crystal & space group & system & method & result & measured \\
\hline
HgPb3Se2Te2 & P3m1, No. 156 & - & PBEsol+SOC & theoretical minimum vertical band gap 0.238 eV & - \\
Ca2Cl2FH & P-4m2, No. 115 & - & HSE12 & theoretical minimum vertical band gap 6.167 eV; hole effective mass (harmonic mean over directions) 1.287 m_e; polycrystalline shear modulus in the Voigt-Reuss-Hill approximation 24.71 GPa; Hill-averaged Young's modulus 62.67 GPa; single-crystal elastic constant C11 100.5 GPa; single-crystal elastic constant C12 27.29 GPa & - \\
Cs2I4Se & I4/mmm, No. 139 & (001) in-plane biaxial strain of +2.4%, no out-of-plane cell relaxation & SOGGA & theoretical minimum vertical band gap 1.613 eV & - \\
AsSbSeTe2 & C2/m, No. 12 & - & r2SCAN+D3(BJ) & theoretical minimum vertical band gap 0.415 eV & - \\
tetragonal BaO2 & - & - & HSE06 & theoretical minimum vertical band gap 3.797 eV & - \\
CdMgO3Zn & P3m1, No. 156 & (0001) in-plane biaxial strain of -1.5%, no out-of-plane cell relaxation & B1WC & theoretical minimum vertical band gap 1.832 eV & - \\
Br3CsGe & Pnma, No. 62 & - & HSE06 & theoretical minimum vertical band gap 3.569 eV & - \\
LiScAuAl & F-43m & - & r2SCANh & theoretical minimum vertical band gap 1.657 eV & - \\
CdZn3Se2Te2 & Pm & - & DD-r2SCANH & theoretical minimum vertical band gap 1.806 eV & - \\
β-N4Si3 & P6_3/m, No. 176 & (0001) in-plane biaxial strain of +1.5%, no out-of-plane cell relaxation & LDA & theoretical minimum vertical band gap 4.416 eV & unstrained N4Si3 (cubic spinel, Fd-3m): band gap 4.8 eV (powder, soft X-ray absorption and emission spectroscopy) \\
InN6Sc4Y & Pmmm, No. 47 & - & HISS & theoretical minimum vertical band gap 2.075 eV & - \\
Ba2HgO2Br2 & C2/m & - & MN15-L & theoretical minimum vertical band gap 4.418 eV & - \\